Computed values

Task: estimate the DFT-r2SCAN result for B2 YZn [Pm-3m] (-1.5% uniaxial strain parallel to [001]) (remark: without LO-TO splitting).
Answer: highest zone-center phonon frequency 149 cm⁻¹

Q: What does DFT-PBEsol give for MgZnO2 [P4/mmm] (+4.5% shear strain between [001] and [100])?
A: The bulk modulus is 174 GPa.

Q: What does PET-OMAD-S (machine-learned potential) give for ordered GaSb0.5P0.5 [P-4m2]?
A: The transverse speed of sound in a polycrystal is 2.606 km/s and the elastic Debye temperature is 299.1 K.

Task: estimate the DFT-PBEsol result for YScN2 [P3m1] (on the lattice of YAlN2).
Answer: computed band gap 2.6 eV

Q: What does DFT-PBEsol give for BeZn3Te4 [P-43m]?
A: The bulk modulus is 53 GPa.

Q: What does DFT-r2SCAN give for rock-salt CaO [Fm-3m] (+1.2% biaxial strain in the (001) plane)?
A: The mean electron effective mass is 0.57 electron masses.
In experiments on unstrained CaO (phase not stated), the electron mass is 0.68 m_e (700 to 800 K, polaron, Hall mobility).

Task: estimate the PET-OMAD-S (machine-learned potential) result for LaYNb2O8 [C2].
Answer: transverse speed of sound in a polycrystal 2.971 km/s and elastic Debye temperature 422.0 K

Q: What does DFT-PBEsol give for gamma-TiCu?
A: The resistivity times mean free path, ρλ (in the basal plane) is 9.414 10⁻¹⁶ Ω m² and the resistivity times mean free path, ρλ (along c) is 13.83 10⁻¹⁶ Ω m².

Task: estimate the optB86b-vdW result for CrB-type CaSi [Cmcm] (+1.6% biaxial strain in the (001) plane).
Answer: volume 24 Å³ per atom
Measurements on unstrained CaSi (Cmcm) find a volume of 24.22 Å³/atom (diffraction).

Q: What does DFT-r2SCAN give for NaNCO [R3m] (at 8 GPa)?
A: The change in volume is -16.47 %.

Q: What does DFT-r2SCAN give for trilithium arsenide (Li3As) [P6_3/mmc]?
A: The volume is 16 Å³ per atom.
When Li3As (P63/mmc) is measured, the volume is 16.27 Å³/atom (diffraction).

Task: estimate the PET-MAD-S 1.6 (machine-learned potential) result for AuCuSn2 [P-3m1].
Answer: formation energy -0.1 eV per atom